compound	space group	system	functional	result	experimental value
ScNi₂Ga	Fm3̄m, No. 225	-	HSE12s	density of states within about 0.2 eV of the Fermi level 0.438 states/eV per atom; mean Fermi velocity 6.626 10⁵ m/s	-
KLaS₂	R3̄m, No. 166	Bi_La, 1 in 7	HISS	theoretical widest gap near the Fermi level 3.701 eV; theoretical gap between filled and empty levels 3.701 eV	KLaS2 (R-3m): band gap 3.82 eV (doped, band edge in photoluminescence excitation)
BaPtIn₃	P4/nmm, No. 129	-	r²SCAN	theoretical band gap 0.0 eV	-
(100) Sr₂GdO₄ surface	Pbam, No. 55	9.2 Å film	r²SCAN	surface energy 1.3 J/m2	-
Ti₃AlC	Pm3̄m, No. 221	As_Al, 25% As	HSE	density of states within about 0.4 eV of the Fermi level 0.456 states/eV per atom	-
TaV₃Te₈	P6̄m2, No. 187	-	rVV10	lattice constant a 3.695 Å; lattice constant c 27.20 Å	-
BaZrNb2O8	P-3m1	(10-10) surface, 5.1 Å film	SCAN	theoretical band gap 1.6 eV	-
Ta4VMo	P4/mmm	-	PET-MAD-S 1.6 (machine-learned potential)	elastic constant C44 63.40 GPa; Poisson's ratio (Hill average) 0.321; longitudinal speed of sound in a polycrystal 4.167 km/s; transverse speed of sound in a polycrystal 2.140 km/s; elastic Debye temperature 277.5 K	-